- Dy<sub>2</sub>S<sub>3</sub> (Pnma, no. 62): HSEsol atomic volume 20.7 Å³ per atom [measured: volume 21.40 Å³/atom (diffraction)]
- TiRh (P4/mmm): vdW-DF3-opt2 total magnetic moment per atom 0.00 Bohr magnetons per atom
- SrGa<sub>2</sub>S<sub>4</sub> (Fddd, no. 70): vdW-DF2 unit-cell parameter a 12.641 Å, unit-cell edge length b 21.178 Å, lattice constant c 21.427 Å [measured: a = 12.222, b = 20.501, c = 20.843 Å (orthorhombic layered, single crystal, 293 K, Fddd setting, single-crystal XRD, on the paper's own axes)]
- LaRu4P12 (Im-3): r2SCAN+D4 elastic stiffness constant C<sub>33</sub> 323 GPa, elastic stiffness constant C<sub>44</sub> 114 GPa, elastic stiffness constant C<sub>66</sub> 114 GPa
- LaNiO2 (P4/mmm): LAK E<sub>form</sub> -2.49 eV atom⁻¹
- Li<sub>2</sub>GeO<sub>3</sub> (Cmc2<sub>1</sub>, no. 36): r2SCAN+D3 (remark: the highest polar mode's) transverse optical phonon frequency at the Γ point 817 cm^-1
- orthorhombic α-CuSCN: r2SCAN-L E<sub>form</sub> 0.14 eV atom⁻¹
- Y-123 (Ba<sub>2</sub>YCu<sub>3</sub>O<sub>7</sub>): vdW-DF-cx total magnetic moment per atom 0.00 Bohr magnetons per atom
- ZrB<sub>12</sub> (Fm-3m, no. 225): optB86b-vdW bulk modulus B<sub>0</sub> 233 GPa [measured: bulk modulus 234 GPa (from elastic constants measured at low temperature)]
- perovskite KCuF<sub>3</sub> (I4/mcm, no. 140): PBE0 (remark: the highest polar mode's) transverse optical phonon frequency at the Γ point 489 cm^-1
- sillenite Bi<sub>12</sub>SiO<sub>20</sub>: r2SCAN computed minimum direct band gap 3.22 eV
- Ge-I: PBEsol, Reuss's bound at 300 K, on the crystal relaxed again in that bulk modulus B<sub>0</sub> 65 GPa [measured: bulk modulus 75 GPa (diamond, 300 K)]
- CaGeO<sub>3</sub> perovskite (Pnma, no. 62): PBE+D3 elastic stiffness constant C<sub>33</sub> 304 GPa, elastic stiffness constant C<sub>44</sub> 116 GPa, elastic stiffness constant C<sub>66</sub> 134 GPa
- TiOBr (Pmmn): r2SCAN0 computed minimum direct band gap 3.54 eV [measured: band gap 1.65 eV (bulk)]
- Fe<sub>3</sub>Al<sub>2</sub>Si<sub>3</sub>O<sub>12</sub> garnet: PBE0 isotropic shear modulus 90.1 GPa, isotropic Young's modulus 231 GPa, Poisson coefficient ν in the isotropic approximation 0.281, elastic stiffness constant C<sub>11</sub> 304 GPa, elastic stiffness constant C<sub>12</sub> 112 GPa, elastic stiffness constant C<sub>13</sub> 112 GPa [measured: shear modulus 95.4 GPa (almandine), Young's modulus 241.8 GPa (almandine), Poisson's ratio 0.27 (almandine), C11 304.8 GPa (almandine garnet, single crystal, 293 K, natural garnet), C12 112.3 GPa (almandine garnet, single crystal, 293 K, natural garnet)]
- RbSb (P2<sub>1</sub>2<sub>1</sub>2<sub>1</sub>, no. 19): rVV10 atomic volume 43.0 Å³ per atom [measured: volume 42.17 Å³/atom (diffraction)]
- chalcopyrite ZnSiP<sub>2</sub> (I-42d, no. 122): vdW-DF2 isotropic shear modulus 51.1 GPa, isotropic Young's modulus 123 GPa, Poisson coefficient ν in the isotropic approximation 0.206, elastic stiffness constant C<sub>11</sub> 118 GPa, elastic stiffness constant C<sub>12</sub> 42.0 GPa, elastic stiffness constant C<sub>13</sub> 47.9 GPa
- Ca3Ga3TaSi2O14 (P321): RPBE E<sub>form</sub> -2.49 eV atom⁻¹
- CoGa<sub>2</sub>O<sub>4</sub> (Imma, no. 74): vdW-DF-cx atomic volume 10.2 Å³ per atom
- skutterudite PrRu4P12: rev-vdW-DF2 elastic stiffness constant C<sub>33</sub> 302 GPa, elastic stiffness constant C<sub>44</sub> 103 GPa, elastic stiffness constant C<sub>66</sub> 103 GPa
- diopside (CaMgSi<sub>2</sub>O<sub>6</sub>) (C2/c, no. 15): r2SCAN+D3 elastic stiffness constant C<sub>33</sub> 286 GPa, elastic stiffness constant C<sub>44</sub> 85.1 GPa, elastic stiffness constant C<sub>66</sub> 81.8 GPa
- Cr<sub>2</sub>GaC (P6<sub>3</sub>/mmc, no. 194): LAK bulk modulus B<sub>0</sub> 136 GPa [measured: bulk modulus 188 GPa (MAX phase)]
- malayaite (CaSnSiO<sub>5</sub>): r2SCAN, Reuss's bound at 300 K bulk modulus B<sub>0</sub> 116 GPa
- TiAl3-type VPt<sub>3</sub>: r2SCANh (remark: in its own antiferromagnetic order) total magnetic moment per atom 0.00 Bohr magnetons per atom [measured: saturation moment per atom 0.025 μB (4.2 K, high-field magnetization to 150 kOe)]